Computed values

According to DFT-HSE06, SrBeSiO4 [No. 173] has a computed E_gap of 6.13 eV.
At the r2SCAN+D4 level, bismuth mercury telluride (Bi2Hg6Te9) [No. 8] shows a D_calc of 7.71 g/cm3.
At the r2SCAN+rVV10 level, platinum rhodium oxide (PtRh2O4) [No. 10] shows a D_calc of 9.88 g/cm3, an E_hull (compound itself excluded from the hull) of 96 meV atom⁻¹, an atomisation energy per atom of 4.93 eV per atom and an electronic DOS g(E_F) of 0.48 per eV per atom.
At the r2SCAN+D3 level, MgVO2(OH)2 [No. 14] shows a V/N of 8.0 Å³/atom.
According to DFT-r2SCAN, SrAlSiN3 [No. 9] has a D_calc of 4.18 g/cm3, an E_hull (compound itself excluded from the hull) of 5 meV atom⁻¹ and an atomisation energy per atom of 5.54 eV per atom. Measurements on SrAlSiN3 (orthorhombic, Cmc21) find a density of 4.145 g/cm³ (calculated from X-ray cell).
According to DFT-r2SCAN, strontium manganese bismuth oxide (Sr3MnBi2O) [No. 129] has a ΔH_f of -1.40 eV per atom.
At the r2SCAN+rVV10 level, copper fluoride (CuF2) [No. 33] shows a maximum local magnetic moment of 0.74 Bohr magnetons, a J_s of 0.00 T and an energy of the lowest non-ferromagnetic order relative to the ferromagnetic state of -23 meV per magnetic atom. Experiment gives CuF2 (monoclinic distorted rutile, P21/c) an ordered moment of 0.75 μB (for Cu, neutron powder diffraction).
According to DFT-PBE, titanium carbide (Ti2C3) [No. 220] has a V/N of 9.5 Å³/atom.
According to r2SCANh, LiTlO2 [I41/amd] has a computed direct gap E_g^dir of 2.48 eV and a D_calc of 8.56 g/cm3.
At the r2SCAN+rVV10 level, K3Ta3Si2O13 [No. 189] shows a computed E_gap of 3.65 eV. In the lab, K3Ta3Si2O13 (phase not stated) shows a band gap of 4.1 eV (powder).
At the DFT-r2SCAN level, the Li-La-Al compound LiLaAl [No. 74] shows a ΔH_f of -0.26 eV per atom.
According to r2SCAN+U, magnesium iron molybdenum oxide (MgFe4MoO8) [No. 2] has a V/N of 11.0 Å³/atom.
According to DFT-r2SCAN, sodium copper oxide (NaCu2O3) [No. 65] has a D_calc of 4.67 g/cm3 and an atomisation energy per atom of 3.83 eV per atom.
At the DFT-PBE level, Pd3Ga [Pm-3m] shows a D_calc of 10.70 g/cm3, an E_hull (compound itself excluded from the hull) of 49 meV atom⁻¹, an atomisation energy per atom of 3.89 eV per atom and an electronic DOS g(E_F) of 0.95 per eV per atom.
According to r2SCAN+U+rVV10, lithium cobalt molybdenum chloride (LiCoMoCl6) [No. 150] has a net magnetization of 0.00 μB/atom.
According to DFT-r2SCAN, magnesium titanium nitride (MgTiN2) [No. 141] (ISPIN = 1) has a ΔH_f of -1.53 eV per atom.